Simulation summary

## Cd3HgS4 [P3m1]
Stillinger-Weber (force field) results
V/N: 24.9 Å^3/atom

## monoclinic GeO2 [P21/c]
MACE-MPA-0 (machine-learned potential) results
V/N: 16.6 Å^3/atom
experiment: GeO2 (P42/mnm): volume 9.23 Å³/atom (diffraction)

## monoclinic Na2LiFe3O6 [C2/m]
optPBE-vdW results
V/N: 10.4 Å^3/atom

## orthorhombic VIr, +2.4% uniaxial deformation along [010]
HSE12s results
V/N: 13.5 Å^3/atom
experiment: unstrained VIr (Cmmm): volume 13.67 Å³/atom (diffraction)

## hexagonal Cr2AlB [P63/mmc], -0.8% uniaxial deformation along [11-20]
LDA results
V/N: 10.8 Å^3/atom

## tetragonal CaAlSb [I4/mmm]
MS-PBEl results
V/N: 26.0 Å^3/atom

## tetragonal HgBr [I4/mmm]
PET-OMAD-S+D3(BJ) (machine-learned potential) results
V/N: 27.5 Å^3/atom
experiment: volume 30.00 Å³/atom (diffraction)

## orthorhombic LiNaNb2O6 [Pmm2]
r2SCAN results
V/N: 12.5 Å^3/atom